Computed values

Na2NiF6 (R-3, No. 148), temperature: 300; PET-OMat, anharmonic (SCPH), static frequency at 300 K (on a structure that the potential relaxed and DFT didn't); static frequency of the lowest optical mode at Γ at 300 K by SCPH in a learned potential 30 cm⁻¹
YB3O6 (P-6c2); r2SCAN; volume 16 Å³/atom
stishovite (silicon dioxide) (P4_2/mnm, No. 136); HSE06; calculated least direct gap 7.77 eV [observed: optical gap 8.75 eV (single crystal, 290 K, optical absorption threshold)]
aluminium tantalate (I4_1md, No. 109); HSE06; calculated band gap 4.3 eV
KNaLi12S7 (P-6, No. 174); r2SCAN+rVV10; density 1.88 g/cm³; energy above competing phases 27 meV/atom; cohesive energy 3.51 eV/atom
tantalum monohydride (Cccm, No. 66); PBEsol; resistivity at 300 K 9 μΩ cm
L12 ytterbium trialuminide; r2SCAN; calculated band gap 0.0 eV [observed: band gap 0 eV (a metal, no gap)]
CaRh2Ge2 (I4/mmm, No. 139); r2SCAN; density 7.27 g/cm³; energy above competing phases -110 meV/atom; cohesive energy 5.01 eV/atom; states at Fermi level 0.27 per eV per atom